crystal & space group & case & theory & remark & result & observed \\
\hline
tantalum niobium carbide (Ta2Nb4C3) & C2/m & C2/m atomic arrangement with 39% mixed pairs & MACE-MPA-0 (machine-learned potential) & - & atomic volume 14.0 Å3/atom & - \\
hafnium zirconium titanium nitride (Hf2ZrTiN4) & Cmmm & - & GGA-PBEsol & - & DOS within ~0.2 eV of E_F 0.350 states/eV per atom & - \\
hcp Ir & P63/mmc & +1% biaxial strain in the (0001) plane & GGA-PBEsol & doubtful & avg. Fermi velocity v_F 5.086 10⁵ m/s; E_strained − E_unstrained 5.686 meV atom⁻¹ & - \\
bismuth indium gallium oxide (Bi2InGaO6) & P-6m2 & - & GGA-PBEsol & - & hole effective mass (harmonic mean over directions) 1.317 m_0 & - \\
ordered Ta0.25Nb0.75Se2 & P2/m & uniaxial strain ε = -0.75% along [100] & GGA-PBEsol & - & theoretical energy gap 0.00 eV & - \\
LuNbO4 & P-4m2 & - & GGA-PBEsol & - & atomic volume 11.0 Å3/atom & - \\
CSi3 & Imm2 & - & GGA-PBEsol & - & DOS within ~0.2 eV of E_F 0.160 states/eV per atom & - \\
Sc2PBr & P4/mmm & under 8 GPa pressure & GGA-PBE & without LO-TO splitting & maximum zone-center phonon frequency (no LO-TO splitting) 243 cm-1 & - \\
SC16 gallium monoarsenide & - & biaxially strained by -1.5% in the (111) plane & DFT-LDA & - & atomic volume 20.0 Å3/atom & unstrained GaAs (F-43m): volume 22.59 Å³/atom (diffraction) \\
yttrium scandium indium nitride (YSc2InN4) & I-4m2 & - & PET-OMAD-S+D3(BJ) (machine-learned potential) & without LO-TO splitting & maximum zone-center phonon frequency (no LO-TO splitting) 532 cm-1 & - \\
niobium selenide (Nb2Se5) & I4/mmm & under 2 GPa pressure & CHGNet 0.3.0 (machine-learned potential) & - & atomic volume 39.9 Å3/atom & - \\
scandium gold iron oxide (ScAu2FeO4) & C2/m & biaxially strained by +0.5% in the (001) plane & vdW-DF-cx & doubtful: the gap is so narrow that the bands may be crossed or inverted & theoretical energy gap 0.11 eV & - \\
CoFe intermetallic & R-3m & uniaxial strain ε = +1.5% along [0001] & r2SCAN meta-GGA & - & magnetic moment 2.23 μB per atom & unstrained CoFe (CsCl type (B2), Pm-3m): saturation moment per atom 2.35 μB (atomically ordered) \\
ordered Ge0.5Si0.5O2 & C2 & uniaxial strain ε = +0.75% along [100] & GGA-PBE & - & E_strained − E_unstrained 0.119 meV atom⁻¹; longitudinal stress in uniaxial tension (+) or compression (−) 0.442 GPa & - \\
AgPS2 & R-3 & - & GGA-PBEsol & - & atomic volume 19.9 Å3/atom & - \\
FeCoNi intermetallic & I4mm & under 12 GPa pressure & GGA-PBE & - & DOS at the Fermi level 1.198 states/eV per atom; avg. Fermi velocity v_F 2.544 10⁵ m/s; degree of spin polarisation around E_F -68.97 %; highest spin moment of any atom 2.472 μB & - \\